DFT results

Q: What does PBEsol give for Ta₂Se₅ [Cmmm]?
A: The average volume per atom is 27.5 Å³/atom.

Task: estimate the r2SCAN result for MgCd₂Te₃ [P6₃mc].
Answer: average volume per atom 34.8 Å³/atom

Q: What does PBEsol give for ordered Co₂Ge₀.₅Si₀.₅ [P6̄m2]?
A: The average volume per atom is 10.7 Å³/atom.

Q: What does SevenNet-l3i5 (machine-learned potential) give for CrWN₂ [P3̄m1] (+2% strain applied along the [0001] axis)?
A: The average volume per atom is 9.3 Å³/atom.

Q: What does PBEsol give for Ti3CN2 [P-3m1]?
A: The average volume per atom is 9.5 Å³/atom.

Q: What does SevenNet-0 (machine-learned potential) give for Ni2MnGa [Fm-3m] (+1.5% uniaxial strain along [111])?
A: The average volume per atom is 12.2 Å³/atom.

Q: What does GFN1-xTB (tight binding) give for In8PAs7 [I-42m] (-0.75% biaxial strain in the (110) plane)?
A: The average volume per atom is 27.7 Å³/atom.

Task: estimate the r2SCAN result for ZnIn₂Te₄ [I4̄].
Answer: average volume per atom 34.3 Å³/atom

Task: estimate the SevenNet-l3i5 (machine-learned potential) result for Pt2Ni2GeSi [Cm] (remark: doubtful: it relaxed to a cell whose proportions differ from the given one's by over 8%).
Answer: average volume per atom 14.8 Å³/atom

Q: What does MACE-MPA-0 (machine-learned potential) give for Hf₂MoSi₆ [I4/mmm]?
A: The average volume per atom is 14.9 Å³/atom.

Q: What does PBEsol give for MgPb3 [Pm-3m]?
A: The average volume per atom is 27.9 Å³/atom.

In experiments on unstrained NiAl (Pm-3m), the volume is 11.96 Å³/atom (diffraction).
Task: estimate the EAM (force field) result for B2 NiAl [Pm3̄m] ((110) biaxial strain, ε = -0.8%).
Answer: average volume per atom 11.2 Å³/atom